First-principles data

formula, symmetry, system, method, remark, result, experimental value
CSn2SiO8, P3m1, -, r2SCAN meta-GGA, -, effective mass of electrons 0.45 mₑ, -
TiNbRu2, Fm-3m, at 5 GPa, r2SCAN meta-GGA, doubtful, DOS near EF (about ±0.2 eV) 0.755 states/eV per atom, -
Br2 Cl1 Tl3, No. 187, "+2.4% (0001) biaxial strain, out-of-plane dimension fixed", GGA-PBEsol, -, hole eff. mass (directional harmonic avg.) 0.466 mₑ, -
Ag7 In1 O4, No. 12, ε_biax = +2.25% in the (001) plane, GGA-PBEsol, "doubtful: the average over energy may be far from the value at the Fermi level itself, and can even change the other way", DOS near EF (about ±0.4 eV) 0.096 states/eV per atom, -
NiAuSn6Bi2, C2, -, GGA-PBEsol, -, "lattice parameter a 6.485 Å; b 11.75 Å; c 6.466 Å; crystal density 9.343 g/cm3; average nearest-neighbor distance 2.737 Å; ∠(a, c) of the conventional cell 90.06 degrees", -
As6 In1 Sc2 Y3, No. 156, -, PET-OMAD-S (machine-learned potential), without LO-TO splitting, highest-frequency Γ mode without LO–TO splitting 265 1/cm, -
YNbO4, P-4m2, at 8 GPa, GGA-PBEsol, -, V/N 10.8 Å³/atom, YNbO4 (C2/c) at ambient pressure: volume = 12.36 Å³/atom (diffraction)
Ba1 C1 Cl1 N1 S1, No. 11, under uniaxial strain of +1.5% in the [010] direction, HSE06@PBE, -, "calculated direct gap Eg,dir 5.399 eV", -